Formula  Symmetry  System  Method  Remark  Result  expt.
AgCu  P4/mmm  under uniaxial strain of +1.5% in the [001] direction  MS2  -  volume per atom 14.1 Å³/atom  -
LiMgAuSn  F-43m  on the lattice of LiMgPdSn  GGA-PBEsol  -  compression modulus 103 GPa  -
GeSb$_2$SeTe$_3$  -  freestanding sheet  WC  doubtful  ionization potential 5.01 eV  -
PbTi$_2$ZrO$_6$  R32  -  SevenNet-0 (machine-learned potential)  without LO-TO splitting  ω$_{max}$(Γ) 584 1/cm  -
ordered PdGe$_{0.5}$Si$_{0.5}$  P2$_1$  -  r2SCAN+rVV10  -  DOS within ~0.2 eV of E$_F$ 0.256 states/eV per atom  -
wurtzite copper(I) iodide  -  under uniaxial strain of +1% in the [0001] direction  PET-OMat-S (machine-learned potential)  -  volume per atom 27.9 Å³/atom  unstrained CuI (P63mc): volume = 28.51 Å³/atom (diffraction)
Sr2MgB2S6  C2/m  -  HSE06+D3(BJ)  -  calculated E$_{gap}$ 2.56 eV  -
AuPdSn$_2$  P$\bar{3}$1m  at a pressure of 2 GPa  WC  doubtful  DOS within ~0.4 eV of E$_F$ 0.353 states/eV per atom  -
PtIr  P$\bar{3}$m1  -  GGA-PBEsol  -  D$_{calc}$ 21.96 g cm⁻³; average nearest-neighbour interatomic distance 2.694 Å; a-axis lattice constant 2.727 Å; unit cell dimension c 9.093 Å; mean distance between the platinum site and the 12 closest atoms 2.770 Å  -
ordered Sn$_{0.75}$Si$_{0.25}$O$_2$  Pmmm  +2% biaxial strain parallel to (010), zero out-of-plane strain  r2SCAN+rVV10  -  hole effective mass m$_h$* harmonically averaged over directions 2.071 mₑ  -
NaCl-type lithium hydride  -  biaxial ε$_∥$ = -1%, (001) plane  GGA-PBEsol  -  low-frequency dielectric constant 13.7  unstrained LiH (Fm-3m): static permittivity = 13.2 (298 K, 6Li isotope)
HfTaNiSi2  I-4m2  -  GGA-PBEsol  -  ΔE$_f$ -0.42 eV/atom  -